[r2SCAN meta-GGA] Sc4P3S (Cmmm, No. 65): phonon-limited resistivity at 300 K along the most conductive direction (r2SCAN, with any spin-orbit correction) = 13.54 uOhm cm
[linear response in r2SCAN] Sc3AlO (Pm-3m, No. 221), spin-orbit: if heavy: electron-phonon mass enhancement parameter λ = 0.41
[PBEsol, with HSE06's band energies] Cd3BeS4 (P-43m, No. 215), carriers: holes: hole mobility along the highest-mobility axis (full matrix elements) = 12 cm² V⁻¹ s⁻¹, μ(m*_DOS/m0)^(3/2) for holes = 100 cm² V⁻¹ s⁻¹, hole momentum relaxation time = 11 fs, absolute value of the Seebeck coefficient S at p = 10¹⁸ cm⁻³ (p-type, same model) = 660 μV K⁻¹, acoustic-phonon contribution to the hole resistivity, to the nearest 5% = 10 %, hole DOS effective mass from the HSE06 band structure = 4.17 mₑ
[r2SCAN meta-GGA] W2AlB2 (Cmmm, No. 65): modulus of rigidity = 154 GPa, Young's modulus (Y) = 388 GPa
[r2SCAN meta-GGA] W4Mo5 (I4/mmm, No. 139), (301) face: work function φ = 4.65 eV
[r2SCAN meta-GGA] A15 Ta3Sb: width of the photon-energy interval showing hyperbolic behaviour = 0.00 eV, C* (CIE L*C*h) = 4, L* = 78, a* = 2, yellowness (b*) = -3, minimum principal-axis plasma energy ħω_p,min = 2.61 eV
[r2SCAN+D4] AcSiSe3 (P21/c), (10-1) surface: surface energy γ = 0.62 J m⁻²
[r2SCAN meta-GGA] W3Al (Pm-3n, No. 223): density ρ = 15.63 g/cc, energy above the convex hull of competing phases = -13 meV atom⁻¹, cohesive energy of the solid = 6.96 eV atom⁻¹, density of states at the Fermi energy = 0.39 per eV per atom
[DD-RSH-CAM with spin-orbit coupling] BiGa2Al(BO3)4 (C2, No. 5): calculated lowest direct band-to-band transition energy minus band gap in DD-RSH-CAM = 0.06 eV
[r2SCAN meta-GGA] thortveitite (Sc2Si2O7) (C2/m): formation energy from the elements = -3.44 eV atom⁻¹
[r2SCAN+rVV10] RhZn6 (Cmmm, No. 65), (010) face: surface energy γ = 1.24 J m⁻²
[Boltzmann equation in r2SCAN+rVV10, with In's mass set to 70.6] In2AsP (I-42d, No. 122), temperature: 300, mass of: In, mass: 70.6: r2SCAN Boltzmann-transport lattice thermal conductivity κ_lat at 300 K, averaged over x, y and z, with the mass of one element artificially changed = 23.35 W m-1 K-1, r2SCAN Boltzmann-transport lattice thermal conductivity κl along the best-conducting direction at 300 K after mass substitution on one element = 23.77 W m-1 K-1, lowest directional κL at 300 K (r2SCAN, phonon BTE, mass of one element altered) = 22.50 W m-1 K-1, r2SCAN-BTE phonon thermal conductivity anisotropy factor (highest/lowest direction) at 300 K after changing the atomic mass of one element = 1.06, isotopically pure average lattice thermal conductivity at 300 K (r2SCAN, BTE, one element's mass changed) = 23.37 W m-1 K-1, average phonon linewidth-to-frequency ratio at 300 K from the r2SCAN Boltzmann transport equation with the mass of one element modified = 0.88 %
[HSE06 with spin-orbit coupling where it matters, over all directions] Zn2GeSiP4 (I-4, No. 82), carriers: electrons: me* = 0.61 mₑ
[r2SCAN meta-GGA] TiNb5C5 (C2/m): formation energy from the elements = -0.72 eV atom⁻¹
[HSE06+D3] Hg2Ge2AsP3 (Cmm2): density ρ = 6.67 g/cc, energy above the convex hull of competing phases = 88 meV atom⁻¹
[HSEsol] ScInS3 (I41/amd, No. 141): calculated lowest direct bandgap = 2.40 eV, calculated SOC-corrected band gap = 2.37 eV, density ρ = 3.74 g/cc, energy above the convex hull of competing phases = 31 meV atom⁻¹
[phonons alone in r2SCAN, at 300 K] CaLaNi (Cmcm, No. 63): electron λ_mfp (300 K, r2SCAN) = 3.3 nm
[r2SCAN+rVV10] SrInBi (Pnma, No. 62): density ρ = 6.56 g/cc, energy above the convex hull of competing phases = 15 meV atom⁻¹, cohesive energy of the solid = 3.08 eV atom⁻¹, density of states at the Fermi energy = 0.17 per eV per atom
[r2SCAN meta-GGA] Ti3Bi (Cmcm, No. 63), (110) face: surface energy γ = 0.93 J m⁻²
[r2SCAN+rVV10, an upper bound] La3GaO6 (Cmc21, No. 36): ferroelectric double-well depth = 35.5 meV atom⁻¹, polarization switching barrier = 231.0 meV atom⁻¹
[r2SCAN, for the best-conducting or the mean polarisation] ThBiSb (P4/nmm, No. 129) (remark: above a zero of ε1 at 1.65 eV that is too damped to count): energy of the first plasmon for the polarisation of highest conductivity or averaged over polarisations = 15.24 eV
[r2SCAN meta-GGA] 6H-Ba3SrTa2O9: mean atomic volume = 16.5 Å³/atom; vs observed: volume 16.35 Å³/atom (diffraction)
[r2SCAN meta-GGA] BaCaZr2O6 (Imm2, No. 44) (remark: without LO-TO splitting): highest-frequency Γ mode without LO–TO splitting = 783 cm⁻¹
[HSE06 hybrid DFT] AlSbO3 (R3m, No. 160): mean atomic volume = 11.4 Å³/atom